Simulation summary

Experimentally, ZnS0.4Se0.6 (alloy, F-43m) has a band gap of 2.83 eV (film, optical transmittance). With hybrid DFT (HSE06), we obtain for Zn5S2Se3 (No. 8) a calculated largest gap near EF of 2.644 eV and a calculated gap between the highest occupied and lowest unoccupied levels of 2.644 eV. With DFT (r2SCAN), we obtain for H at the O position (site 1 of 3) in LaB3O6 (No. 15) (1/36 substitution) a calculated largest gap near EF of 2.879 eV and a calculated gap between the highest occupied and lowest unoccupied levels of 1.960 eV. Calculations on F at the O position in CaLa2O4 (No. 227) (1/16 substitution) with DFT (r2SCAN) yield a calculated largest gap near EF of 3.392 eV and a calculated gap between the highest occupied and lowest unoccupied levels of 0.638 eV. In the lab, undoped InTe (I4/mcm) shows a band gap of 0.22 eV (polycrystal, optical absorption). With r²SCANh, we obtain for Bi at the In position (4-fold site) in TlSe-type InTe (1/16 substitution) (remark: doubtful) a calculated largest gap near EF of 0.473 eV and a calculated gap between the highest occupied and lowest unoccupied levels of 0.473 eV.